In2C3N6 (C2/m) was studied in optB88-vdW, where its atomic volume equals 12 Å³/atom. magnesium metasilicate (R3c) was studied in r2SCAN, where its volumetric mass density equals 3.987 g/cm3, its mean nearest-neighbour distance equals 1.804 Å, its length of lattice vector a equals 4.829 Å, its lattice constant c equals 12.42 Å and its average distance from the Si site to its 3 nearest neighbors equals 1.755 Å. As measured, MgSiO3 (phase not stated) has a density of 3.21 g/cm³ (293 K). Ac1 Ag1 H1 P1 (P4/nmm) (sheared by +1.2% between the [100] and [001] axes) was studied in r2SCAN, where its lowest q = 0 optical phonon frequency ν_opt (minus sign if imaginary) equals 62.63 cm^-1. Within PBEsol, Na2RhO2F (P-3m1) is found to have a theoretical energy band gap of 1.4 eV. Within r2SCAN, Al2 As3 B1 (P3m1) is found to have an atomic volume of 20 Å³/atom. Within HSE03, Mo2GaC MAX phase (P63/mmc) is found to have a theoretical energy band gap of 0.0 eV. When it is measured, the band gap is 0 eV (MAX phase, a metal, no gap). Co2 Ni3 Ti3 (P-62m) was studied in SG4, where its theoretical energy band gap equals 0.0 eV. Within PET-OMat-S (machine-learned potential), Au2 Ga1 Mn1 (Fm-3m) is found to have an incompressibility of 106 GPa. Cu3 Ni1 (I4/mmm) was studied in LDA, where its atomic volume equals 11 Å³/atom. Within WC, Ni3 Ti1 (Fmmm) is found to have a density of states within about 0.4 eV of the Fermi energy of 0.976 states/eV per atom. Cd3 Mg2 O6 Zn1 (P1) was studied in PBEsol, where its enthalpy of formation equals -1.6 eV/atom. Within AM05, ordered Ba0.2Sr0.8 (R-3m) is found to have an atomic volume of 51 Å³/atom. Within HSE06, manganese telluride (F-43m) (fixed MgTe cell) (remark: without LO-TO splitting) is found to have a highest phonon wavenumber at q = 0 (without LO–TO splitting) of 172 cm^-1. Experiment gives MnTe (F-43m) a highest zone-centre phonon of 190 cm⁻¹ (film, 17 K, Raman scattering). ordered Y2Sc0.5In0.5N3 (Pm) was studied in HSE06, where its atomic volume equals 14 Å³/atom. Within HSE06, hafnon (hafnium silicate) (uniaxial strain ∥ [001]: +1.5%, transverse dimensions constant) is found to have a theoretical smallest direct gap of 7.564 eV, an E_strain of 3.705 meV per atom and a uniaxial stress (tension positive) of 7.200 GPa. Fe1 Ni9 V2 (Immm) was studied in MACE-MPA-0 (machine-learned potential), where its incompressibility equals 212 GPa. Al1 B4 N5 (I-4m2) (uniaxially strained by +1% along [110]) was studied in r2SCAN, where its length of lattice vector a equals 2.656 Å, its lattice constant c equals 19.13 Å, its volumetric mass density equals 3.452 g/cm3, its mean nearest-neighbour distance equals 1.617 Å, its shortest N–neighbor distance in the first coordination shell equals 1.593 Å and its longest N–X distance (X = first-shell neighbor) equals 1.602 Å. full-Heusler Sr2AuBi (fixed Sr2AuSb cell) was studied in r2SCAN, where its theoretical energy band gap equals 0.6 eV. Cu4 Pb1 Sn1 Te6 (Cm) was studied in PBEsol, where its lowest q = 0 optical phonon frequency ν_opt (minus sign if imaginary) equals 31.35 cm^-1. Within r2SCAN, MgPtPd2 (P4/mmm) is found to have a resistivity ρ at 300 K of 12 uOhm cm. Within TASK, As1 Fr1 Na2 Te4 (I-42m) is found to have a theoretical smallest direct gap of 1.137 eV. Zr4Cr (R-3m) was studied in PBEsol, where its lowest q = 0 optical phonon frequency ν_opt (minus sign if imaginary) equals 96.15 cm^-1. Within BEEF-vdW, CdNbNi2 (P4/mmm) is found to have a density of states within about 0.2 eV of the Fermi energy of 0.775 states/eV per atom, a shear modulus (VRH average) of 41.29 GPa, a Hill Young's modulus E_H of 111.9 GPa, an elastic stiffness constant C11 of 161.2 GPa, an elastic stiffness constant C12 of 102.6 GPa and an elastic stiffness constant C13 of 118.6 GPa. Within r2SCAN+SOC, Fr2 Te2 Zn1 (Ibam) is found to have a theoretical smallest direct gap of 2.074 eV. Within PBEsol, Ca1 O6 Sr1 Te1 Zn1 (Cm) is found to have an average high-frequency dielectric constant of 4.415 and a mean long-wavelength refractive index of 2.101. Within HSE06, Ca1 Mg2 N1 Sb1 (P4/mmm) is found to have an E_onset (α = 10 μm⁻¹) of 1.998 eV, a reflectance R at λ = 589 nm of 31.34 %, a 589 nm refractive index of 3.453, an absorption index k at 589 nm of 0.537, a 193 nm refractive index of 1.230 and an absorption index k at 193 nm of 1.967. Ga1 H1 Na1 P1 (P3m1) was studied in MS2, where its atomic volume equals 18 Å³/atom. Ge1 Pd3 Pt3 Si2 (P-62m) was studied in r2SCAN+SOC, where its density of states within about 0.2 eV of the Fermi energy equals 0.184 states/eV per atom. RhCo2Al4 (R-3m) was studied in HSE06, where its theoretical energy band gap equals 0.0 eV. strontium aluminate (Pnma) (under an applied pressure of 2.5 GPa) was studied in optB88-vdW, where its theoretical energy band gap equals 4.5 eV. Experimentally, SrAl2O4 (P21) at ambient pressure has a band gap of 6.5 eV. Within PBEsol, F6 K2 Pb1 Sn1 (Pm) is found to have a highest Gamma-point phonon wavenumber of the calculated cell of 481.6 cm^-1. skutterudite cobalt triantimonide was studied in AM05, where its atomic volume equals 23 Å³/atom. In experiments on it, the volume is 23.69 Å³/atom (diffraction).